Computed values

TaSe2 (Cmce), sheet, 1 layer | HSEsol+SOC | E_vac − E_F 5.56 eV; vs experimental value: TaSe2 (P63/mmc): work function = 5.5 eV (film, 4 layers, in-situ ultraviolet photoemission)
intermetallic IrCo (R-3m, No. 166), (10-11) facet, 9.1 Å film | HSE06 (remark: doubtful: the cells may be in different spin or electronic states, so their differences needn't come from the stated change) | E_vac − E_F 4.81 eV
Ba2LaRh (P4/nmm), (100) surface, 10.2 Å film | r²SCAN | E_vac − E_F 2.35 eV
intermetallic Pt₃Cu (P4/mmm, No. 123), (110) facet, 9.7 Å film | vdW-DF3-opt2 | E_vac − E_F 5.78 eV
AgSbGa2S5, Ru substituting for Sb in a sheet, 1 in 4 | HSE06 (remark: doubtful) | E_vac − E_F 4.20 eV
NaCl-type USb, (110) facet, 8.6 Å film | GGA-PBEsol | E_vac − E_F 3.80 eV
intermetallic BaAuIn₃ (I4mm, No. 107), (100) facet, 7.1 Å film | GGA-PBEsol | E_vac − E_F 3.62 eV
HfAgZn, (100) film, about 8 Å thick (on the ordered crystal's own axes), with Cu for the outermost Ag | r²SCAN | E_vac − E_F 3.83 eV
NaRhS2 (P-3m1), (11-20) surface, 5.4 Å film | r²SCAN | E_vac − E_F 4.66 eV
TaNb₂C₃ (tantalum niobium carbide) (P4/nmm, No. 129), (100) facet, 7.9 Å film | HISS+SOC | E_vac − E_F 3.87 eV
intermetallic BaYIn₂ (P4/mmm, No. 123), (110) facet, 5.5 Å film | GGA-PBEsol | E_vac − E_F 2.94 eV
SrIrSi (P213), (001) surface, 12.9 Å film | r²SCAN+D3(BJ) | E_vac − E_F 2.84 eV
intermetallic VWCr₂ (Fm-3m, No. 225), (110) facet, 8.3 Å film | GGA-PBEsol | E_vac − E_F 4.88 eV
Na₂TaVSe₄ (sodium tantalum vanadium selenide) (P-6m2, No. 187), (11-20) facet, 3.5 Å film | r²SCAN | E_vac − E_F 4.19 eV
Nb₂CN (Cmc2₁, No. 36), (110) facet, 12.4 Å film | MS-B86bl | E_vac − E_F 2.67 eV
intermetallic FeCo₅, (010) film, about 10 Å thick | r²SCAN | E_vac − E_F 4.43 eV
intermetallic Ti₂Pd₃Ag (P4/mmm, No. 123), (101) facet, 11.0 Å film | r²SCAN | E_vac − E_F 4.18 eV
Ir3Rh (P63/mmc), (0001) surface, 6.6 Å film | r²SCAN+rVV10 | E_vac − E_F 5.70 eV
Ti₃GaO (titanium gallium oxide) (Cmcm, No. 63), (110) facet, 8.9 Å film | LDA | E_vac − E_F 3.58 eV
Au₃Cu₂Ge (gold copper germanide) (P4/mmm, No. 123), (110) facet, 6.6 Å film | HSE06 (remark: doubtful) | E_vac − E_F 4.92 eV
intermetallic Rh₂AgSn₂, (100) film, about 11 Å thick (on the ordered crystal's own axes), with Pd for the outermost Rh | r²SCAN | E_vac − E_F 4.76 eV
intermetallic TaNb₈, (100) film, about 10 Å thick | r²SCAN | E_vac − E_F 3.63 eV
intermetallic MnNiSn (F-43m, No. 216), (110) facet, 4.1 Å film | r²SCAN+rVV10 | E_vac − E_F 4.30 eV
intermetallic Nb₂Co₃Al (P6₃/mmc, No. 194), (10-10) facet, 4.2 Å film | r²SCAN | E_vac − E_F 4.01 eV
layered RhLiO₂, (11-20) facet, 7.6 Å film | vdW-DF2 | E_vac − E_F 4.59 eV
intermetallic YPtGa₄ (Cmcm, No. 63), (110) facet, 12.2 Å film | GAM | E_vac − E_F 3.64 eV
Ti₂V₂C₃ (titanium vanadium carbide) (C2/m, No. 12), (001) facet, 4.9 Å film | HSE06 (remark: doubtful: a missing or small moment may come from starting with too little spin, or none) | E_vac − E_F 3.65 eV
intermetallic TiRuRhZn (F-43m, No. 216), (110) facet, 8.5 Å film | LDA | E_vac − E_F 4.59 eV
NpSi (neptunium silicide) (Cmcm, No. 63), (001) facet, 10.2 Å film | r²SCAN | E_vac − E_F 4.14 eV
Ni₂SrSi₂N (I4/mmm, No. 139), (100) facet, 3.8 Å film | GGA-PBEsol | E_vac − E_F 3.75 eV
Pt6Cu5As (Immm), (001) surface, 11.8 Å film | GGA-PBEsol | E_vac − E_F 5.24 eV
KZrTe₂ (potassium zirconium telluride), (11-20) film, about 8 Å thick (on the ordered crystal's own axes), with Cs for the outermost K | r²SCAN | E_vac − E_F 2.84 eV